Computed values

Nb5Ga3, (101) film, about 11 Å thick, with Hf for the outermost Nb by GGA-PBEsol => electronic density of states near the Fermi level (within about 0.2 eV) 0.891 states/eV per atom
Ca3Ni7B2 (C2/m) by N12 => electronic density of states near the Fermi level (within about 0.4 eV) 0.397 states/eV per atom
CsPb2Cl5 (Immm, orthorhombic), neutral chlorine vacancy (V_{Cl}) (4-fold site), 32 atoms per supercell by r²SCAN => total spin magnetic moment of the cell 1 μB, maximum local spin moment 0.165 μB
Fe2CoPt3Ni2 (Pmmm, orthorhombic), neutral cobalt-on-platinum antisite (Co_{Pt}) (next to 4 Fe, 4 Ni and 4 Pt), 32-atom host supercell, chemical potentials taken from the elemental phases by GGA-PBEsol => formation energy 0.40 eV
X1-LSO, germanium substitutional on silicon (Ge_{Si}), 1 in every 4 substituted by LDA (VWN) => calculated width of the largest electronic gap close to E_F 4.023 eV, calculated electronic gap between occupied and empty levels 4.023 eV; vs observed: undoped Lu2SiO5 (C2/c): optical gap = 6.6 eV (8 K)
Zr3C2 (R-3m), neutral H interstitial, 35-atom cell by AM05 => electronic density of states near the Fermi level (within about 0.4 eV) 0.530 states/eV per atom
Nb6Si3S3TeSe2 (P31m, trigonal) by HSEsol => electronic density of states near the Fermi level (within about 0.4 eV) 0.290 states/eV per atom
Co5GaAl4 (P4/mmm), (101) surface, 11.1 Å film by PET-OMat-S (machine-learned potential) => surface energy σ 2.50 J m-2